Simulation summary

We ran LDA on Ge₂SnSe₂Te [No. 139] and found that its calculated density is 6.202 g/cm^3, its mean nearest-neighbor separation is 2.748 Å, its unit-cell parameter a is 4.127 Å, its cell length c is 17.28 Å and its average distance from the Ge site to its 6 nearest neighbors is 2.893 Å.
When CaGeMoO6 [P312] is calculated with PET-MAD-S 1.6 (machine-learned potential), the lowest ω_opt(Γ) (< 0 if imaginary) is -27.06 cm^-1.
We ran MACE-MPA-0 (machine-learned potential) on AgTe₃ [No. 229] (-1.5% uniaxial strain along [111]) and found that its E_strain is 0.627 meV per atom and its uniaxial stress σ (positive in tension) is -0.454 GPa.
We ran PBEsol on TiZrHf₂Se₈ [No. 111] and found that its theoretical electronic band gap is 0.22 eV.
When chalcopyrite CGSe [No. 122] is calculated with WC, the average volume per atom is 22.2 A^3/atom. Measurements on it find a volume of 21.76 Å³/atom (293 K, diffraction).
We ran GLLB-SC on LiI (lithium iodide) [No. 225] (remark: doubtful) and found that its electron band mass is 0.30 m_0.
When Ta₅Ge₃ [No. 140] (+1.5% biaxial strain in the (001) plane, other dimensions held) is calculated with PBE, the mean nearest-neighbor separation is 2.680 Å, the minimum distance from Ge to its nearest neighbors is 2.624 Å and the maximum first-shell bond length around germanium is 3.027 Å.
We ran r2SCAN on Mo₄Ti₃ [No. 12] and found that its average DOS within approximately ±0.2 eV of the Fermi level is 1.058 states/eV per atom.